{"compound": "Ni2LiAs2", "space_group": "I4/mmm", "method": "DFT-r2SCAN", "formation energy [eV per atom]": -0.42}
{"compound": "AgTeS2", "space_group": "Pmn2_1", "system": "at 4 GPa", "method": "DFT-HSE06", "density of states within about 0.2 eV of the Fermi level [states/eV per atom]": 0.130}
{"compound": "Pb2NiSr", "space_group": "Cmcm", "system": "at 1.5 GPa", "method": "DFT-r2SCAN", "density of states within about 0.2 eV of the Fermi level [states/eV per atom]": 0.559}
{"compound": "Heusler Co2MnSi", "expt.": "ordered moment = 3.6 μB (L21, for Mn)", "method": "DFT-PBEsol", "density of states within about 0.2 eV of the Fermi level [states/eV per atom]": 0.302, "mean Fermi velocity [10⁵ m/s]": 5.132, "spin polarisation near the Fermi level [%]": 97.58, "largest spin moment on one atom [μB]": 2.932}
{"compound": "NiMn4Ta5", "space_group": "P4/mmm", "method": "DFT-HSE06", "volume [Å³ per atom]": 14.2}
{"compound": "ReSeTe", "space_group": "P63mc", "method": "rev-vdW-DF2", "remark": "doubtful: it relaxed to a cell whose proportions differ from the given one's by over 8%", "volume [Å³ per atom]": 22.3}
{"compound": "ZnHg4SeTe4", "space_group": "I-4m2", "method": "DFT-PBEsol", "formation energy [eV per atom]": -0.20}
{"compound": "Al2LuLaO6", "space_group": "P4/mmm", "system": "at 3 GPa", "method": "DFT-HSE06", "volume [Å³ per atom]": 10.1}
{"compound": "Pd2Te3", "space_group": "R-3m", "method": "vdW-DF3-opt1", "volume [Å³ per atom]": 23.3}
{"compound": "ULa6O12", "space_group": "R-3", "system": "+1% biaxial strain in the (0001) plane", "expt.": "unstrained ULa6O12 (R-3): a = 10.468, c = 9.982 Å (diffraction)", "method": "DFT-r2SCAN", "lattice constant a [Å]": 10.58, "lattice constant c [Å]": 9.917, "density [g/cm³]": 6.544, "mean distance to the nearest neighbour [Å]": 2.274, "shortest distance from La to its first shell of neighbours [Å]": 2.373, "longest distance from La to its first shell of neighbours [Å]": 2.829}
{"compound": "Al2Ag2S3Te", "space_group": "C2", "system": "+1.6% uniaxial strain along [001], other dimensions held", "method": "GW (G₀W₀@HSE06)", "calculated smallest direct gap [eV]": 3.036}
{"compound": "Pb2Rb2PAs", "space_group": "P3m1", "method": "DFT-PBEsol", "hole mass (harmonic mean over directions) [m_e]": 0.426}
{"compound": "magnesium metasilicate post-perovskite", "system": "at 4.5 GPa", "expt.": "MgSiO3 (enstatite) at ambient pressure: refractive index = 1.66 (at 589 nm, single listed value)", "method": "DFT-HSE06", "onset of strong absorption (10 per μm) [eV]": 8.682, "reflectance at 589 nm [%]": 6.795, "refractive index at 589 nm": 1.705, "extinction coefficient at 589 nm": 0.000, "refractive index at 193 nm": 1.830, "extinction coefficient at 193 nm": 0.000}
{"compound": "C10HgMn2O10", "space_group": "P-1", "system": "+4.5% biaxial strain in the (010) plane, other dimensions held", "method": "DFT-HSE06", "calculated smallest direct gap [eV]": 3.725}
{"compound": "PbTiGe2O7", "space_group": "C2", "method": "DFT-PBEsol", "hole mass (harmonic mean over directions) [m_e]": 1.556}
{"compound": "In2CaGeO6", "space_group": "R-3", "system": "R-3 order with 20% unlike pairs", "method": "r2SCAN-L", "remark": "doubtful: it includes the strain energy of another functional's geometry", "energy relative to the R-3 order with 40% unlike pairs [meV/atom]": -5.841}